MgPdZn2 in I4/mmm was studied in GGA-PBEsol, where its volume equals 14.6 Å³/atom.

Y4O in Pm-3m, #221 was studied in OFR2, where its formation energy equals -1.12 eV/atom.

CdGeI4 in P2/m was studied in LDA, where its volume equals 34.2 Å³/atom.

Bi2As2STe5 in R3m, #160 was studied in BEEF-vdW, where its volume equals 31.9 Å³/atom.

La2Ti2GeO9 in C2/m, #12 was studied in r²SCAN (remark: doubtful), where its mean electron effective mass equals 2.40 m_e.

Within r²SCAN, Mg2Pd3Zn in P4/mmm, #123 (remark: without LO-TO splitting) is found to have a highest zone-center phonon frequency of 291 cm-1.

Within PET-OMat-S (machine-learned potential), NiPt2Co in P4/mmm, #123 (remark: doubtful: the cell and its end members may not have kept one structure) is found to have an energy of mixing from Ni3Co and Pt3Co in the Pm-3m structure of -48.03 meV/atom.

ZrS2 in Fd-3m, #227 (in the unit cell of TiS2) was studied in HSE, where its calculated smallest direct gap equals 0.443 eV.

GaSCl in R3m was studied in r2SCAN+rVV10, where its calculated band gap equals 3.14 eV.

Within PET-MAD-S 1.6 (machine-learned potential), IrSn2 in Fm-3m, #225 is found to have a volume of 21.6 Å³/atom. In the lab, it shows a volume of 21.22 Å³/atom (diffraction).

Cu2InGa in P4/mmm was studied in r²SCAN, where its lowest optical phonon at the zone centre (negative if imaginary) equals 80.27 cm⁻¹.

Zn5InGe in P4/mmm, #123 was studied in HSE (remark: doubtful: it includes the strain energy of another functional's geometry), where its formation energy equals 0.13 eV/atom.

Within GGA-PBEsol, La6TeS12 in R-3 is found to have a volume of 26.2 Å³/atom.

Within SCAN, Sn4ZrS4Se6 in P3m1 (remark: doubtful: it includes the strain energy of another functional's geometry) is found to have a formation energy of -0.64 eV/atom.

HfNbRuZn in I4/mmm, #139 ([001], [110] shear strain component = +3.38%) was studied in MACE-MPA-0 (machine-learned potential) (remark: doubtful: it relaxed to a cell whose proportions differ from the given one's by over 8%), where its lowest optical phonon at the zone centre (negative if imaginary) equals 70.95 cm⁻¹.

IrPd2NiGe2 in P-4m2 was studied in GGA-PBEsol (remark: without LO-TO splitting), where its highest zone-center phonon frequency equals 281 cm-1.

MgV2S6 in C2/m, #12 (+1.5% biaxial strain parallel to (001)) was studied in HSE, where its calculated band gap equals 1.45 eV.

GaAl2PAs2 in P3m1, #156 was studied in r²SCAN, where its volume equals 22.0 Å³/atom.

Within r²SCAN, SnGe3Si6 in I-4m2, #119 (under uniaxial strain of -1% in the [110] direction) (remark: without LO-TO splitting) is found to have a highest zone-center phonon frequency of 474 cm-1.

Within r²SCAN, ReB3 in R-3m, #166 is found to have a volume of 9.1 Å³/atom.

Within PET-OMat-S (machine-learned potential), Heusler Co2MnTi is found to have a formation energy of -0.30 eV/atom.

CaH2CdO2Cl2 in P3m1 was studied in r2SCAN+D4 (remark: without LO-TO splitting), where its highest zone-center phonon frequency equals 3751 cm-1.

Within LDA, Cd2HgS2Te in P3m1, #156 is found to have a volume of 27.0 Å³/atom.

Within vdW-DF3-opt1, InGa3N4 in P3m1, #156 is found to have a formation energy of -0.44 eV/atom.